Simulation summary

Within r2SCAN+rVV10, NaTiNSe (space group Pmmn) is found to have a magnetization M of 0.00 μB per atom.

ThB2C (space group Pmma) was studied in r2SCAN, where its r2SCAN square-wire resistivity ρ (w = 8 nm, T = 300 K) equals 28.9 μΩ·cm.

Within r2SCAN, Rb$_{3}$Pd$_{2}$CuTe$_{2}$ (space group #12) is found to have a magnetization M of 0.00 μB per atom.

Within HSE06, CdSnS$_{3}$ (space group #148) is found to have a theoretical band gap E$_{g}$ of 1.43 eV.

Within r2SCAN, stillwellite-type strontium borophosphate is found to have an optical permittivity ε$_{opt}$ of 2.73.

Within r2SCAN+rVV10, sodium niobate (space group #161) is found to have a theoretical min. direct gap of 3.32 eV. Experiment gives NaNbO3 (Pbcm) a smallest direct gap of 4.45 eV (295 K, spectroscopic ellipsometry).

Within r2SCAN, LiMgBN$_{2}$ (space group #119) (remark: without LO-TO splitting) is found to have a highest-frequency Γ mode without LO–TO splitting of 1732 cm⁻¹.

Within HSE06, NaLaMgH$_{6}$ (space group #156) is found to have a theoretical band gap E$_{g}$ of 3.70 eV.